Simulation summary

Compound & Space group & Case & Method & Remark & Result & observed \\
\hline
BaZrS3 & P3m1 & - & optB88-vdW & - & average volume per atom 25.9 Å^3/atom & - \\
27R-silicon carbide & - & +3% (0001) biaxial strain & PET-MAD-S 1.6 (machine-learned potential) & - & average volume per atom 10.9 Å^3/atom & unstrained SiC (27-layer polytype, R3m): volume = 10.34 Å³/atom (diffraction) \\
Al4C2Si & R3m & - & r2SCAN+rVV10 & - & DOS near E_F (about ±0.2 eV) 0.291 states/eV per atom & - \\
Ge2AsP & - & isolated sheet, +3% in-plane biaxial strain & DFT (PBE) & doubtful & electron affinity 4.13 eV & - \\
manganese ditelluride (MnTe2) & Pa-3 & - & SevenNet-l3i5 (machine-learned potential) & - & heat of formation -0.16 eV per atom & formation enthalpy = -125 kJ/mol (at 298 K, from electromotive forces at 300–450 K) \\
TaNb2VO8 & Cmm2 & -1.5% (001) biaxial strain & PET-OMat-S (machine-learned potential) & - & average volume per atom 11.9 Å^3/atom & - \\
SrEuAl8 & Cmmm & -1.5% biaxial strain in the (001) plane & DFT (PBE) & - & average volume per atom 21.4 Å^3/atom & - \\
Al2In & I4/mmm & - & PET-OMAD-S (machine-learned potential) & - & average volume per atom 19.4 Å^3/atom & - \\
rock-salt SrTe & Fm-3m & -1.6% biaxial strain in the (001) plane & MACE-MPA-0 (machine-learned potential) & - & average volume per atom 36.9 Å^3/atom & - \\
WSeTe & P-6m2 & - & r2SCAN meta-GGA & - & theoretical band-gap energy 0.66 eV & - \\
AlIn3NSb3 & Pmm2 & - & PET-OMat-S (machine-learned potential) & - & average volume per atom 28.7 Å^3/atom & - \\
Sn2TiO6 & C2 & - & DFT (PBEsol) & doubtful & conduction-band effective mass 0.78 m0 & - \\
MoSnSe4 & P-6m2 & +0.75% (0001) biaxial strain & rev-vdW-DF2 & - & unit-cell edge length a 3.547 Å; cell length c 12.77 Å; volumetric mass density 6.334 g/cm3; mean nearest-neighbour distance 2.661 Å; smallest first-neighbour distance of molybdenum 2.597 Å; largest Mo–ligand distance in the first coordination shell 2.597 Å & - \\
PtAgMo6 & Pm-3 & - & revPBE & - & average volume per atom 16.0 Å^3/atom & - \\
Pb3C2Ge & P3m1 & under uniaxial strain of +1.5% in the [0001] direction & DFT (PBEsol) & - & average transverse strain -0.499 % & - \\
InGaTe2 & P-6m2 & - & PBEsol+D3(BJ)-ATM & - & heat of formation -0.22 eV per atom & - \\